First-principles data

We ran PBEsol on ZnGeO3 ilmenite and found that its mean atomic volume is 9.9 Å³ per atom. We ran PET-MAD-S 1.6 (machine-learned potential) on intermetallic Au2AgCu (P4/mmm) and found that its mean atomic volume is 16.1 Å³ per atom. We ran PBEsol on Cr2Ni (Fmmm) and found that its mean atomic volume is 10.8 Å³ per atom. We ran r2SCAN on VZrCN (P4/nmm) and found that its mean atomic volume is 10.8 Å³ per atom. We ran r²SCAN+rVV10 on intermetallic V3Mo5 (P4/mmm) (at a pressure of 12 GPa) and found that its mean atomic volume is 13.9 Å³ per atom. We ran PET-OMat-S (machine-learned potential) on the yttrium manganese iridium germanide YMnIrGe2 (F222) and found that its mean atomic volume is 17.6 Å³ per atom. We ran r²SCAN+rVV10 on GeSe (I4/mmm) (at a pressure of 2 GPa) and found that its mean atomic volume is 22.1 Å³ per atom. In the lab, GeSe (Pnma) at ambient pressure shows a volume of 22.57 Å³/atom (diffraction). We ran PET-MAD-S 1.6 (machine-learned potential) on intermetallic TiVAl2 (I4/mmm) and found that its mean atomic volume is 15.3 Å³ per atom. We ran PBEsol on Mg2PtZn3 (R-3m) and found that its mean atomic volume is 15.7 Å³ per atom. We ran CHGNet 0.3.0 (machine-learned potential) on the rubidium yttrium indium sulfide RbY2InS4 (P-6m2) ((11-20) in-plane biaxial strain of -2%) and found that its mean atomic volume is 26.6 Å³ per atom. We ran r2SCAN on intermetallic TaMnRu2 (P4/mmm) and found that its mean atomic volume is 14.7 Å³ per atom. We ran r²SCAN+SOC on the nickel germanide Ni3Ge (P6_3/mmc) and found that its mean atomic volume is 11.0 Å³ per atom. We ran PET-OMat-S (machine-learned potential) on intermetallic Ta3Mo2Co (P4/mmm) and found that its mean atomic volume is 16.1 Å³ per atom. We ran r2SCAN on Pt6Cd3Ag (Pm) and found that its mean atomic volume is 16.4 Å³ per atom. We ran PBEsol+D3 on B3 MgSe ((111) in-plane biaxial strain of +1.5%) and found that its mean atomic volume is 26.4 Å³ per atom. We ran HISS on intermetallic RuCu3Al4 (P4/mmm) and found that its mean atomic volume is 13.2 Å³ per atom. When Sn2Si3Ge3 (Cm) is calculated with PET-OMat-S (machine-learned potential), the mean atomic volume is 25.3 Å³ per atom. When intermetallic Ca2PdIn (Cmmm) is calculated with HSE06, the mean atomic volume is 25.4 Å³ per atom. We ran PET-OMat-S (machine-learned potential) on InGa2N2As (P3m1) (at a pressure of 10 GPa) and found that its mean atomic volume is 15.4 Å³ per atom. When ZnAlAsS (R3m) is calculated with PBEsol, the mean atomic volume is 21.1 Å³ per atom. When the magnesium mercury zinc sulfide MgHg2Zn3S6 (P3m1) is calculated with r²SCAN+D4, the mean atomic volume is 21.9 Å³ per atom. When the barium scandium oxide Ba2ScO3 (Immm) (uniaxial [001] strain of +0.75%) is calculated with r²SCAN+SOC, the mean atomic volume is 18.5 Å³ per atom. We ran PBEsol on the cesium magnesium hydride Cs2MgH4 (I4/mmm) and found that its mean atomic volume is 18.7 Å³ per atom. As measured, Cs2MgH4 (Pnma) has a volume of 23.59 Å³/atom (diffraction). We ran r2SCAN on the potassium gallium tin sulfide KGaSnS4 (I-4) and found that its mean atomic volume is 28.4 Å³ per atom. When intermetallic IrRhPt10 (I4/mmm) (at a pressure of 3 GPa) is calculated with HSE06, the mean atomic volume is 14.7 Å³ per atom. We ran PBEsol on AgHg2InSe3S (Cm) and found that its mean atomic volume is 27.1 Å³ per atom. When Li3YSc2S3Te3 (P31m) (-1.6% biaxial strain in the (10-10) plane) is calculated with r2SCAN, the mean atomic volume is 24.3 Å³ per atom. When SrOs2O6 (P-31m) is calculated with MACE-MPA-0 (machine-learned potential), the mean atomic volume is 14.7 Å³ per atom. We ran LDA on the cesium sodium magnesium arsenide CsNaMg2As2 (P4mm) and found that its mean atomic volume is 27.0 Å³ per atom. When Ca2VN3 (C2/c) is calculated with r2SCAN, the mean atomic volume is 14.2 Å³ per atom. We ran PET-MAD-S 1.6 (machine-learned potential) on MgZnSSe (Pmm2) (at a pressure of 0.5 GPa) and found that its mean atomic volume is 22.5 Å³ per atom. When intermetallic ReAg8 (I4/mmm) is calculated with HSEsol, the mean atomic volume is 16.8 Å³ per atom.